Calculated properties

r²SCAN+rVV10 predicts that triclinic AsTeSe2 (P1) has an enthalpy of formation of -0.03 eV/atom.
r²SCAN+U gives CaCu3HfTc3O12 (R-3) a highest magnetic moment on any atom of 1.63 μB and a saturation magnetization of 0.32 T.
r²SCAN predicts that orthorhombic GdB2C (Pmma) has an enthalpy of formation of -0.51 eV/atom.
r²SCAN gives tetragonal Ca3Sb (calcium antimonide) (I-4) a cell volume per atom of 34.3 A^3/atom.
r²SCAN predicts that orthorhombic CaAl2HfO6 (calcium aluminum hafnium oxide) (Pmc2_1) has an enthalpy of formation of -3.44 eV/atom.
r²SCAN+rVV10 gives monoclinic AlLiHO (Pm) (without spin polarization) a cell volume per atom of 9.6 A^3/atom.
r²SCAN+rVV10 predicts that monoclinic Rb4CuPdS4 (rubidium copper palladium sulfide) (C2/m) (remark: the magnetic order is undecided) has a net magnetic moment μ of 0.10 Bohr magnetons per atom.
PBEsol, Reuss's bound at 300 K gives ReN2 (P21/c) a Reuss-averaged bulk modulus at 300 K (PBEsol) of 396.0 GPa.
r²SCAN+rVV10 predicts that monoclinic Bi2IrTe5 (bismuth iridium telluride) (P2/m) has an enthalpy of formation of -0.23 eV/atom.
r²SCAN+rVV10 predicts that AuIrO4 (R-3m) has a cell volume per atom of 12.9 A^3/atom.
r²SCAN+rVV10, at 300 K with vibrations predicts that orthorhombic CsCuTe4 (cesium copper telluride) (P2_12_12_1) has a r2SCAN volume at 300 K including vibrational effects of 35.62 A^3/atom.
r²SCAN+rVV10 predicts that Rb2CuPd2S4 (Cmcm) (remark: the magnetic order is undecided) has a net magnetic moment μ of 0.00 Bohr magnetons per atom.
r²SCAN+U predicts that rhombohedral SrNi2P2O8 (R-3) has a cell volume per atom of 11.2 A^3/atom. Measurements on SrNi2P2O8 (P-1) find a volume of 11.50 Å³/atom (diffraction).
HSE predicts that orthorhombic Th3ScP2O3N (Imm2) has a computed minimum vertical gap between the valence and conduction bands of 1.15 eV.
derived from diffusion Monte Carlo on cohesion (with LDA's fixed nodes) and from the RPA on formation and cohesion (on r²SCAN's orbitals) predicts that monoclinic B2As (C2/m) has a cohesive-energy deficit in the random-phase approximation (RPA) of 0.34 eV/atom.
GGA-PBEsol predicts that the (212) facet of tetragonal intermetallic ScCoPd2 (P4/mmm) has an E_vac − E_F of 4.15 eV.
r²SCAN+rVV10 gives monoclinic BiIr2O7 (bismuth iridium oxide) (P2_1/c) an enthalpy of formation of -0.89 eV/atom.
r²SCAN+U gives monoclinic Fe2VO4 (iron vanadium oxide) (P2_1/m) (remark: the magnetic order is undecided) a net magnetic moment μ of 0.71 Bohr magnetons per atom. When Fe2VO4 (spinel, Fd-3m) is measured, the saturation moment per atom is 0.103 μB (4.2 K, at 11 kG, vibrating coil magnetometer).
r²SCAN+rVV10 predicts that triclinic Bi7CoO18B4 (P1) has an enthalpy of formation of -1.68 eV/atom.
r²SCAN gives tetragonal Tc2Ti2Sr3BaO12 (P4/mmm) a highest magnetic moment on any atom of 1.44 μB, a saturation magnetization of 0.00 T and a lowest energy among non-FM spin configurations, referenced to FM of -393 meV per magnetic atom.
r²SCAN predicts that monoclinic intermetallic ScCr2Co (Cm) (remark: the magnetic order is undecided) has a highest magnetic moment on any atom of 2.65 μB, a saturation magnetization of 0.00 T, an absolute DOS spin polarization at E_F of 0.00 % and a lowest energy among non-FM spin configurations, referenced to FM of -151 meV per magnetic atom.
r²SCAN+rVV10 gives monoclinic Nb2MoTe4 (niobium molybdenum telluride) (Cm) a theoretical density of 7.56 g/cm³, a decomposition energy (negative if stable) of 44 meV/atom, an E_coh per atom of 4.65 eV/atom and a density of states at the Fermi level of 0.35 per eV per atom.
r²SCAN predicts that Os2Si (Cmcm) has a cell volume per atom of 13.2 A^3/atom.
r²SCAN gives orthorhombic GaBiCaB2O7 (Cmm2) a theoretical density of 5.70 g/cm³, a decomposition energy (negative if stable) of 2 meV/atom and an E_coh per atom of 5.71 eV/atom.